Crystal, Space group, Case, Method, Remark, Result, measured
BN, P-6m2, -, r²SCAN+rVV10, "doubtful: the k-points may have missed a band edge, or a crossing of bands", CBM effective mass 0.77 m_0, -
beta-sodium disulfide, -, -, PBEsol, -, cell volume per atom 21.7 Å³/atom, NaS (R-3m): volume 26.23 Å³/atom (diffraction)
AgLuO2, R-3m, -, PET-MAD-S 1.6+D3(BJ) (machine-learned potential), -, cell volume per atom 13.4 Å³/atom, -
ordered W0.25Mo0.75Se2, P-6m2, -1% [1-100] uniaxial strain, GFN1-xTB (tight binding), -, cell volume per atom 19.6 Å³/atom, -
ordered MgTe0.75Se0.25, P-43m, -, PET-OMAD-S (machine-learned potential), -, cell volume per atom 31.4 Å³/atom, -
NbWMo2S8, Cm, -2.4% uniaxial strain along [010], PBE+D3(BJ), -, cell length a 11.94 Å; b 3.122 Å; cell length c 11.15 Å; crystal density 5.871 g cm⁻³; average nearest-neighbor distance 2.401 Å; d_min(W–first shell) 2.394 Å, -
Ag4PdNiSn2, Pm, -1% biaxial strain in the (001) plane, PBEsol, -, cell length a 4.991 Å; b 4.538 Å; cell length c 5.842 Å; crystal density 10.47 g cm⁻³; average nearest-neighbor distance 2.768 Å; d_min(Sn–first shell) 2.745 Å, -
Mg4SnO5, R-3m, -, r²SCAN, -, computed band gap 0.68 eV, -